Computed values

- willemite-II silicon nitride in I-43d, under 4 GPa: SevenNet-l3i5 (machine-learned potential) atomic volume 9.6 Å³/atom [experiment: Si3N4 (P63/m) at ambient pressure: volume = 10.39 Å³/atom (150 K, diffraction)]